DFT results

According to LDA, tetragonal Sr$_{2}$GaTaO$_{6}$ (space group I4/m) (ε$_{biax}$ = +1% in the (001) plane) has a computed smallest direct gap of 3.955 eV.
At the r2SCAN+D3(BJ) level, trigonal Rb$_{4}$GaVF$_{12}$ (space group P$\bar{3}$m1) (remark: doubtful) shows a directionally averaged hole effective mass (harmonic mean) of 6.418 m₀.
According to r²SCAN, rhombohedral Hf$_{2}$ZrTiO$_{8}$ (space group R3m) (under 6 GPa) has a CBM effective mass of 2.61 m₀.
At the WC level, orthorhombic Hf$_{2}$Nb$_{3}$CN$_{4}$ (space group Immm) shows a computed bandgap energy of 0.0 eV.
According to GW (G0W0 from PBE), tetragonal ordered Mg$_{0.5}$Zn$_{0.5}$O (space group P$\bar{4}$m2) (ε$_{biax}$ = +1% in the (001) plane) has a computed bandgap energy of 3.6 eV. Experiment gives Mg0.5Zn0.5O (alloy) a band gap of 4.5 eV (film).
According to GGA-PBE, orthorhombic Fe$_{3}$PtNi$_{8}$ (space group Pmmm) has a computed bandgap energy of 0.0 eV.
According to GGA-PBE, monoclinic Ti$_{2}$N$_{2}$O (space group Cc) (remark: doubtful) has a CBM effective mass of 1.49 m₀.
At the LDA level, cubic Pt (space group Fm$\bar{3}$m) shows an elastic tensor component C$_{44}$ of 84.14 GPa, a Poisson's ratio from the Hill-averaged bulk and shear moduli of 0.401, a v$_{L}$ (polycrystal) of 4.265 km s⁻¹, a transverse sound velocity v$_{t}$ of the polycrystalline aggregate of 1.736 km s⁻¹ and a Debye temperature from elastic constants of 238.8 K. Experimentally, Pt (Fm-3m) has a C44 of 73.4 GPa (single crystal, 300 K, inelastic X-ray scattering), a Poisson's ratio of 0.39, a longitudinal speed of sound of 3.96 km/s (polycrystal, 293 K), a transverse speed of sound of 1730 m/s (293 K) and a Debye temperature of 240 K (compiled low-temperature limit).
At the LDA level, orthorhombic ordered TiSi$_{0.5}$Sn$_{0.5}$ (space group Pmmm) (remark: doubtful) shows a Fermi velocity averaged over the Fermi surface of 3.474 10⁵ m/s.
At the rigid-ion Morse (force field) level, trigonal Mg$_{3}$Co$_{5}$O$_{8}$ (space group P3m1) (remark: not the ground state) shows an elastic tensor component C$_{44}$ of 39.92 GPa, a Poisson's ratio from the Hill-averaged bulk and shear moduli of 0.375, a v$_{L}$ (polycrystal) of 6.117 km s⁻¹, a transverse sound velocity v$_{t}$ of the polycrystalline aggregate of 2.737 km s⁻¹ and a Debye temperature from elastic constants of 401.3 K.
At the revPBE level, monoclinic Al$_{2}$GaP$_{3}$ (space group Cc) shows a computed bandgap energy of 1.7 eV.
At the r²SCAN level, monoclinic Hf$_{3}$Zr$_{3}$N$_{4}$O$_{6}$ (space group Cm) (+1.5% shear, axes [001] and [100]) shows a mean nearest-neighbour distance of 2.077 Å, a minimum first-shell distance around Hf of 2.062 Å and a longest Hf–neighbour distance in the first coordination sphere of 2.300 Å.
At the PET-OMat-S (machine-learned potential) level, wurtzite CdO (ε$_{biax}$ = -2% in the (11$\bar{2}$0) plane) shows a volume of 17 A^3/atom. Experiment gives unstrained CdO (Fm-3m) a volume of 12.94 Å³/atom (diffraction).
At the AM05 level, orthorhombic ordered Sn$_{0.5}$Si$_{0.5}$O$_{2}$ (space group Pnc2) shows an enthalpy of formation of -2.0 eV atom⁻¹.
At the RPBE level, hexagonal Zr$_{2}$AlN (space group P6$_{3}$/mmc) shows a D(E) averaged from about 0.2 eV below to about 0.2 eV above E$_{F}$ of 0.376 states/eV per atom.
According to GGA-PBE, hexagonal Cu$_{7}$Al$_{2}$Ga$_{2}$ (space group P$\bar{6}$m2) (+1% uniaxial deformation along [1$\bar{1}$00]) has a volume of 14 A^3/atom.
According to GGA-PBEsol, In4Ga3P6As (space group Cm) (+1.12% shear strain between [010] and [100]) has a computed smallest direct gap of 0.720 eV.
At the GGA-PBE level, rhombohedral AuGaTe$_{2}$ (space group R3m) shows a lowest ω$_{opt}$(Γ) (< 0 if imaginary) of 45.66 cm-1.
At the rSCAN level, trigonal SiC (space group P3m1) (remark: doubtful: it includes the strain energy of another functional's geometry) shows an enthalpy of formation of -0.1 eV atom⁻¹. Measurements on SiC (cubic, beta, F-43m) find a formation enthalpy of -65.3 kJ/mol (298.15 K).
According to SCAN, InGaAl2Se6 (space group R3) has a directionally averaged hole effective mass (harmonic mean) of 0.504 m₀.
According to GGA-PBEsol, Ni5Pd (space group P-3m1) has a volume of 11 A^3/atom.
At the GGA-PBE level, monoclinic SnHfSiO$_{6}$ (space group P2) shows a density of 3.811 g/cm^3, a mean nearest-neighbour distance of 1.770 Å, a lattice parameter a of 5.635 Å, a lattice constant b of 6.356 Å, a c-axis lattice parameter of 5.741 Å and a conventional-cell β of 116.8 deg.
According to PBE+D3(BJ), hexagonal ordered In$_{0.5}$Ga$_{0.5}$S (space group P$\bar{6}$m2) (remark: without LO-TO splitting) has a highest optical phonon frequency at Γ of 333 cm-1.
At the r2SCAN+rVV10 level, monoclinic ordered Ge$_{0.8}$Si$_{0.2}$ (space group C2/m) (remark: doubtful: it includes the strain energy of another functional's geometry) shows an enthalpy of formation of 0.0 eV atom⁻¹.
According to GGA-PBEsol, cubic FePdAgIn (space group F$\bar{4}$3m) (under 4 GPa) has a magnetization M of 0.8 μB/atom.
At the LDA level, trigonal TaVN$_{2}$ (space group P3m1) shows a D(E) averaged from about 0.4 eV below to about 0.4 eV above E$_{F}$ of 0.572 states/eV per atom.
At the PBE+D3(BJ) level, AgGaSn (space group I4mm) shows a D(E) averaged from about 0.2 eV below to about 0.2 eV above E$_{F}$ of 0.414 states/eV per atom.
According to GGA-PBEsol, Al4PAs2Sb (space group Pm) (+0.8% uniaxial strain along [001]) has a lattice parameter a of 5.708 Å, a lattice constant b of 4.064 Å, a c-axis lattice parameter of 8.206 Å, a density of 3.581 g/cm^3, a mean nearest-neighbour distance of 2.451 Å and a minimum first-shell distance around As of 2.450 Å.
At the SevenNet-l3i5 (machine-learned potential) level, cubic perovskite PbSnO$_{3}$ (space group Pm$\bar{3}$m) shows a volume of 14 A^3/atom. In the lab, PbSnO3 (Fd-3m) shows a volume of 15.39 Å³/atom (diffraction).
At the SevenNet-l3i5 (machine-learned potential) level, PdNi3Ge2Si2 (space group Pm) shows an incompressibility of 144 GPa.
At the r²SCAN level, trigonal CuCo (space group P3m1) (fixed RhCo cell) shows a magnetization M of 0.9 μB/atom.
According to PBE+D4, trigonal ordered CdS$_{0.5}$Se$_{0.5}$ (space group P3m1) (ε$_{biax}$ = -0.5% in the (0001) plane) has a volume of 27 A^3/atom.